First-principles data

We ran Boltzmann equation in PET-MAD, on a structure that the potential relaxed and DFT didn't, with Ra's mass set to 137.3 on MgSrRaP2 (Cmc21) (temperature: 300, mass of: Ra, mass: 137.3) and found that its average lattice thermal conductivity at 300 K from the Boltzmann transport equation (machine-learned potential, mass of one element changed) is 1.93 W/m-K, its maximum directional κ_lat at T = 300 K from the phonon BTE with an ML potential and an artificial mass for one element is 2.72 W/m-K, its smallest eigenvalue of κ_lat (MLIP, phonon BTE, T = 300 K, one element's mass altered) is 1.53 W/m-K, its ratio of κph along the most conductive direction to that along the least conductive at 300 K with one element assigned a different mass (Boltzmann transport, ML force field) is 1.78, its mean lattice thermal conductivity κl at 300 K from Boltzmann transport using an ML potential, with all elements monoisotopic and one assigned a different mass is 1.94 W/m-K and its MLIP-BTE average phonon linewidth normalized by frequency at 300 K with mass substitution on one element is 2.12 %. We ran r2SCAN on InSiTe3 (P-31m) and found that its optical dielectric constant is 11.02. When RhBiSe (P213) is calculated with r2SCAN+rVV10, the shear modulus is 64 GPa and the Young's modulus of elasticity is 163 GPa. We ran r2SCAN on AlGaFe (Pmmm) and found that its maximum local magnetic moment is 1.92 μB, its volume magnetization μ0M is 0.00 T, its modulus of the electron spin polarization P(EF) is 0.00 % and its magnetic energy difference ΔE = E_other − EFM (lowest-energy other order) is -83 meV per magnetic atom. When TiAl3-type Ga3Nb is calculated with r2SCAN with the coupling to phonons, the electronic specific heat coefficient γ calculated with r2SCAN is 1.69 mJ/(mol K²). We ran r2SCAN on FeNb2B2 (P4/mbm) and found that its theoretical density is 7.65 g cm⁻³, its formation energy ΔEcp relative to the most competing phases is 17 meV/atom, its crystal binding energy relative to isolated atoms is 6.63 eV/atom and its DOS(EF) is 0.32 per eV per atom. We ran r2SCAN on the BeZnTe2(210) surface (P-4m2) and found that its specific surface energy is 0.5 J/m². When Zn3MgSe4 (I-42m) is calculated with derived from AMSET without the carriers' screening of phonons (r2SCAN's bands fitted to HSE06's, with spin-orbit coupling), and from the phonons' Boltzmann equation (r2SCAN), the peak n-type ZT at 600 K with the lattice thermal conductivity scaled from 300 K is 0.0389. When Mg3SeS2 (P-3m1) (temperature: 900, bands: hse06, carriers: holes, doping: 19) is calculated with phonons at Γ and the response to a field (r2SCAN), the ε_static as supplied to AMSET is 15.2 and the effective polar phonon frequency in energy units is 46 meV. When LaGeSbO6 (P312) is calculated with Boltzmann equation in r2SCAN, the fractional contribution of intermode tunnelling to κph at T = 300 K from the phonon Boltzmann equation in r2SCAN is 2.46 %, the ratio of κL in the most conductive direction to that in the least conductive at 300 K (Boltzmann transport, r²SCAN) is 1.33, the smallest principal value of the lattice thermal conductivity tensor at 300 K from the Boltzmann transport equation with r²SCAN is 7.58 W/m-K, the r2SCAN Boltzmann-equation mean phonon linewidth relative to frequency at 300 K is 1.15 % and the r2SCAN direction-averaged lattice thermal conductivity κL at 300 K is 9.24 W/m-K. When the Al2GaNa4Si3O12I(010) surface (Cc) is calculated with r2SCAN, the E_vac − E_VBM is 5.7 eV. We ran Eliashberg theory (on r2SCAN's linear response, with PBEsol's spin-orbit correction) on SnTi3N (Cmcm) (spin-orbit: if heavy) and found that its superconducting critical temperature Tc (isotropic Migdal–Eliashberg, r2SCAN, with any spin–orbit coupling correction) is 0.2 K, its anisotropic Eliashberg Tc with the r2SCAN functional (incl. SOC correction, if any) is 0.3 K, its electron-phonon coupling constant λ is 0.38, its Allen–Dynes logarithmic average frequency is 21.9 meV, its linear specific heat coefficient γel (r2SCAN, incl. any SOC correction) is 10.52 mJ/(mol K²) and its clean-limit London penetration depth (r2SCAN, with any spin-orbit correction) is 80 nm. We ran r2SCAN with the gap of HSE06, with independent particles on AlTaO4 (Pbcn) and found that its maximum refractive index over all polarization directions at a wavelength of 633 nm is 2.14. When Mg2SeS (P-4m2) is calculated with G₀W₀@r2SCAN (with r2SCAN's spin-orbit coupling added), the computed spin-orbit-corrected G0W0 minimum direct gap is 4.78 eV and the computed energy of the minimum direct gap above Eg in G₀W₀ with SO coupling is 0.00 eV. We ran r2SCAN on the BiTi3(010) surface (Cmcm) and found that its specific surface energy is 0.9 J/m². When InAsO3 (R3m) is calculated with PBE0, the ε(0) is 7. We ran r2SCAN+rVV10 on Cd4MgS5 (I-4) and found that its a-axis lattice thermal conductivity at 300 K (r2SCAN, phonon BTE) is 7.26 W/m-K, its phonon thermal conductivity along b at 300 K from r²SCAN Boltzmann transport calculations is 7.26 W/m-K, its r2SCAN BTE lattice thermal conductivity along c at 300 K is 5.74 W/m-K, its phonon mean-free-path at a normalised accumulated thermal conductivity of 0.5 at 300 K (Peierls–Boltzmann equation, r²SCAN) is 185.6 nm, its directionally averaged lattice thermal conductivity κl at 300 K for a monoisotopic composition (Peierls–Boltzmann equation, r2SCAN) is 6.90 W/m-K and its r2SCAN BTE 4ph share of heat-carrying phonon scattering at T = 300 K is 22.4 %. We ran strained cells' levels (r2SCAN, without spin-orbit coupling) on wurtzite-stannite Cu2ZnGeS4 (Pmn21) and found that its hole deformation potential is 1.9 eV. We ran r2SCAN on the (011) surface of ZnCrO4 (Cmcm) (no spin) and found that its specific surface energy is 0.4 J/m². When MgZn7Se8 (F-43m) is calculated with r2SCAN, the theoretical density is 4.99 g cm⁻³, the formation energy ΔEcp relative to the most competing phases is 9 meV/atom and the crystal binding energy relative to isolated atoms is 2.93 eV/atom. When Sc3Zn11 (Immm) is calculated with r2SCAN, the bulk elastic modulus is 92 GPa. When InZn2NaTe4 (I-42m) (temperature: 300, mass of: Na, mass: 6.9) is calculated with Boltzmann equation in r2SCAN+rVV10, with Na's mass set to 6.9, the relative coherence contribution to the lattice thermal conductivity at 300 K (BTE, r2SCAN, one element's mass changed) is 4.62 %, the relative weight of four-phonon processes in the scattering of heat-conducting phonons at 300 K after changing the mass of one atomic species (r2SCAN Boltzmann transport) is 22.2 %, the mean free path above which phonons carry half of the heat at 300 K (Boltzmann transport equation, r²SCAN, altered mass for one element) is 17.2 nm, the BTE-calculated LTC along the a axis at 300 K using r2SCAN with one element assigned a different mass is 1.85 W/m-K, the b-axis lattice thermal conductivity at 300 K (BTE, r2SCAN) with the atomic mass of one element changed is 1.85 W/m-K and the κL along c at 300 K (r2SCAN BTE, mass of one atomic species changed) is 1.42 W/m-K. When orthorhombic Cu2BaSe2 is calculated with HSE06, the computed minimum vertical gap between the valence and conduction bands is 1.73 eV. Experiment gives it an optical gap of 1.8 eV (roughly, at room temperature, by optical transmission and diffuse reflectance, on a polycrystal). When HfRuGa (P-62m) is calculated with r2SCAN, the atomic volume is 16 Å³/atom. We ran r2SCAN on the La4O4S3(001) surface (Amm2) and found that its specific surface energy is 0.9 J/m². We ran r2SCAN on In2Sc6O (Fm-3m) and found that its total magnetic moment per atom is 0.4 μB per atom. When orthorhombic W3Sc2O12 is calculated with HSE06, the total magnetic moment per atom is 0.0 μB per atom. When Zr3S4 (Cmmm) is calculated with r2SCAN, the E_form is -1.8 eV/atom. We ran r2SCAN on MgNaBO3 (C2/c) and found that its theoretical density is 2.99 g cm⁻³, its formation energy ΔEcp relative to the most competing phases is -3 meV/atom and its crystal binding energy relative to isolated atoms is 5.53 eV/atom. We ran G₀W₀@r2SCAN on InMgBr3 (P63/mmc) and found that its onset energy of fast electron-initiated impact ionization (G0W0) is 7.21 eV, its computed G₀W₀ QP energy gap taken as input to the ionization rates is 5.53 eV, its hole energy at the onset of rapid impact ionization from G₀W₀ is 13.3 eV and its G0W0 quasiparticle lifetime of electrons 15 eV above the conduction band minimum is 0.94 fs. We ran r2SCAN on Al3W2Ge (P1) and found that its E_form is -0.1 eV/atom. When Tl2Cu3(SeO3)6 (P-1) is calculated with r2SCAN+U with independent particles and r2SCAN+U's gap, at long wavelengths, the independent-particle birefringence Δn in the long-wavelength limit is 0.157 and the n(0) (IPA) is 2.10.